Within r2SCAN+U, Sr4MnRuO8 (Cmmm) is found to have a crystallographic density D_x of 5.48 g/cm^3 and a decomposition energy ΔE_d (compound minus competing phases) of -15 meV per atom.
Cs2KMoF6 (#225) was studied in r2SCAN meta-GGA, where its mean atomic volume equals 19.5 A^3/atom.
CoO(OH) (cobalt oxyhydroxide) (#33) was studied in r2SCAN+rVV10, where its crystallographic density D_x equals 5.66 g/cm^3 and its atomisation energy per atom equals 4.54 eV/atom. When CoO(OH) (R-3m) is measured, the density is 4.72 g/cm³.
Within r2SCAN+D3, PBr6Cl11 (R3) is found to have a ΔE_f of -0.33 eV/atom.
LiMn3Fe3P4 (#187) (transition: Curie) was studied in PBE force theorem, where its Curie–Weiss temperature from the magnetic force theorem equals 633 K, its magnon bandwidth from the magnetic force theorem equals 340 meV and its magnon stiffness calculated with the force theorem equals 117 meV Å².
YB6 (yttrium hexaboride) (#221) was studied in DFT (PBE), where its compression modulus equals 173 GPa. Experimentally, YB6 (Pm-3m) has a bulk modulus of 165.9 GPa (cubic CaB6-type, 300 K, synchrotron X-ray diffraction in diamond anvil cell).
Within r2SCAN+rVV10, RbAuF4 (rubidium tetrafluoroaurate) (#140) is found to have a crystallographic density D_x of 5.45 g/cm^3, a decomposition energy ΔE_d (compound minus competing phases) of 11 meV per atom and an atomisation energy per atom of 3.33 eV/atom. As measured, RbAuF4 (I4/mcm) has a density of 5.25 g/cm³ (KBrF4 type, powder, X-ray density).
RbMnF4 (P-1) was studied in r2SCAN+U+rVV10, where its computed direct gap E_g^dir equals 2.66 eV.
Within HSEsol, Rb2Zn3TeS3 (P21/c) is found to have a computed direct gap E_g^dir of 3.36 eV, a computed band gap including spin-orbit coupling of 3.25 eV, a crystallographic density D_x of 4.22 g/cm^3 and a decomposition energy ΔE_d (compound minus competing phases) of 33 meV per atom.
Na5GaO4 (#105) was studied in r2SCAN meta-GGA, where its magnetization M equals 0.00 μB/atom.
Rb4Cu2Cd5S8 (#111) was studied in r2SCAN meta-GGA, where its mean atomic volume equals 25.5 A^3/atom.
YNi2Zn2 (#139) was studied in DFT-LDA, where its crystallographic density D_x equals 7.54 g/cm^3 and its DOS at E_F equals 0.51 per eV per atom.
Within r2SCAN meta-GGA, MgMn3Sn2 (#99) is found to have a magnetization M of 0.00 μB/atom.
Within r2SCAN+rVV10, PoTe2 (P-3m1) is found to have a crystallographic density D_x of 7.28 g/cm^3, a decomposition energy ΔE_d (compound minus competing phases) of -12 meV per atom and an atomisation energy per atom of 2.48 eV/atom.
ordered Cs0.5Na2.5As (#71) was studied in r2SCAN+rVV10, where its ΔE_f equals -0.50 eV/atom.
Rb2Pt (#225) was studied in r2SCAN+rVV10, where its magnetization M equals 0.00 μB/atom.
La2ScAlO6 (#14) was studied in r2SCAN meta-GGA, where its crystallographic density D_x equals 6.12 g/cm^3 and its atomisation energy per atom equals 6.96 eV/atom.
Within r2SCAN meta-GGA, ordered Rb0.5Li0.5F (#15) is found to have a mean atomic volume of 15.6 A^3/atom. In the lab, Rb0.5Li0.5F (C2/c) shows a volume of 15.92 Å³/atom (diffraction).
Within HSE06 hybrid DFT, Ba5Cu2Sb2Te3 (#166) is found to have a computed direct gap E_g^dir of 1.60 eV.
MgCuSn (F-43m) was studied in DFT (PBE), where its mean atomic volume equals 20.3 A^3/atom. Measurements on MgCuSn (F-43m) find a volume of 20.09 Å³/atom (diffraction).
Within r2SCAN+rVV10, Mg5(OH)10·18H2O (#1) is found to have a mean atomic volume of 7.6 A^3/atom.
Within r2SCAN meta-GGA, V3BC (#11) is found to have a magnetization M of 0.00 μB/atom.
Within r2SCAN+D4, Bi2AlS2Br5 (#2) is found to have a crystallographic density D_x of 4.64 g/cm^3.
Within DFT (PBEsol), HoHg2 (#189) (remark: 4f moments left out) is found to have a magnetization M of 0.00 μB/atom.